Calculated properties

crystal	symmetry	system	method	remark	result	experiment
SnCdZn₃Ag₃	Pmm2	+0.8% (100) biaxial strain	DFT (PBEsol)	-	mean in-plane stress (negative in compression) 0.634 GPa	-
MoSnNa₂O₆	R3̄	-	PET-MAD-S 1.6+D3(BJ) (machine-learned potential)	without LO-TO splitting	highest phonon wavenumber at q = 0 (without LO–TO splitting) 894 cm⁻¹	-
TiSiC2	P3m1	-	SevenNet-l3i5 (machine-learned potential)	-	formation energy per atom -0.17 eV per atom	-
In₂ScN₃	Cmc2₁	ε = +1% along [001], all other strain components zero	DFT (PBE)	-	strain energy per atom 0.659 meV atom⁻¹; uniaxial stress σ (positive in tension) 1.796 GPa	-
Zn₃CdMgO₅	R3m	-	MACE-MPA-0+D3(BJ) (machine-learned potential)	-	cell volume per atom 12.9 A^3/atom	-
MoMnSr₂O₆	Fm3̄m	at 2 GPa	MACE-MPA-0 (machine-learned potential)	-	cell volume per atom 13.3 A^3/atom	MoMnSr2O6 (P21/c) at ambient pressure: volume = 12.81 Å³/atom (diffraction)
RuCuAl4	P21/m	-3% uniaxial strain along [001]	DFT (PBE)	-	density of states N(E) averaged over approximately E_F ± 0.4 eV 0.404 states/eV per atom	-
SnCuAg₂	Pmm2	-	PET-OMAD-S (machine-learned potential)	-	minimum optical phonon frequency ω_min at the Γ point (imaginary modes negative) 67.60 cm⁻¹	-
Ag₈O₃S	P4̄2m	-	MACE-MPA-0 (machine-learned potential)	doubtful: it relaxed to a cell whose proportions differ from the given one's by over 8%	formation energy per atom -0.17 eV per atom	-
Ga₃Cd₃K₂	R3m	-	DFT (PBEsol)	-	density of states N(E) averaged over approximately E_F ± 0.2 eV 0.376 states/eV per atom	-
PtHfS₄	P2/m	-	PBE+D3(BJ)	-	calculated energy band gap 0.68 eV	-
InAg3O2	Cmme	-	DFT (r2SCAN)	-	largest Ag–ligand distance in the first coordination shell 2.107 Å	-
FePtNi6	Pmm2	-	DFT (PBEsol)	-	formation energy per atom -0.05 eV per atom	-
PtSn4-type Sn₄Ir	-	-	DFT (PBE)	-	cell volume per atom 24.2 A^3/atom	Sn4Ir (I41/acd): volume = 22.66 Å³/atom (diffraction)
Mg3FeF8	Cmmm	+5.4% shear strain between [010] and [100]	DFT (PBEsol)	-	average nearest-neighbor distance 1.995 Å; minimum first-shell distance around F 1.981 Å; largest F–ligand distance in the first coordination shell 2.093 Å	-
Cu₂Ni₄PtCo	P3m1	at 2.5 GPa	DFT (PBE)	-	magnetic moment 0.55 μB per atom	-
SnSi₂O₆	C2	-	PBE0	-	calculated energy band gap 5.80 eV	-
InAgCoCe₂	Pmc2₁	-	DFT (PBE)	-	cell length a 3.755 Å; b lattice parameter 7.717 Å; unit cell dimension c 7.873 Å; density 8.178 g cm⁻³; average nearest-neighbor distance 2.735 Å; minimum first-shell distance around Co 2.612 Å	-
GaKF₄	I4̄m2	-	revPBE	-	electron effective mass m* 0.76 m0	-
ZrSi₄C₃Ge₂	R3m	-	DFT-LDA	-	calculated energy band gap 0.00 eV	-
Sn4C3Ge	P3m1	-0.75% biaxial strain in the (11-20) plane	DFT (PBEsol)	-	calculated energy band gap 0.00 eV	-
Sn4S3Se	-	sheet	DFT (PBE)	doubtful	electron affinity χ 3.34 eV	-
Ni₂PdPtSi₄	Pm	-	vdW-DF2	-	cell volume per atom 15.1 A^3/atom	-
CuAu-ordered GaAlN₂	-	-	DFT-LDA	-	cell volume per atom 10.9 A^3/atom	-
Sn₈Pd₅Au₃	Pm	-	MACE-MPA-0 (machine-learned potential)	-	cell volume per atom 21.9 A^3/atom	-
α-SnO	P4/nmm	-1.6% biaxial strain in the (001) plane	PBE+D3(BJ)	-	cell volume per atom 17.1 A^3/atom	unstrained SnO (P4/nmm): volume = 17.46 Å³/atom (diffraction)
GaAl₅P₆	P31m	-	DFT (r2SCAN)	-	calculated direct gap E_g,dir 2.559 eV	-
zinc-blende HfC	F-43m	+3% uniaxial strain along [001], other dimensions held	GLLB-SC	doubtful	electron effective mass m* 0.60 m0	-
SnPbGeS₄	-	sheet	MS2	doubtful	work function Φ 6.30 eV	-
CdZnGe2O6	R3	-	DFT (PBEsol)	-	calculated energy band gap 1.62 eV	-
Ba2SmCu3O7	Pmmm	-3% biaxial strain in the (001) plane	PET-OMat-S (machine-learned potential)	-	strain energy per atom 22.57 meV atom⁻¹; mean in-plane stress (negative in compression) -9.064 GPa	-
ZnBe₃S₂Se₂	P3m1	-	hybrid DFT (HSE06)	-	calculated energy band gap 4.10 eV	-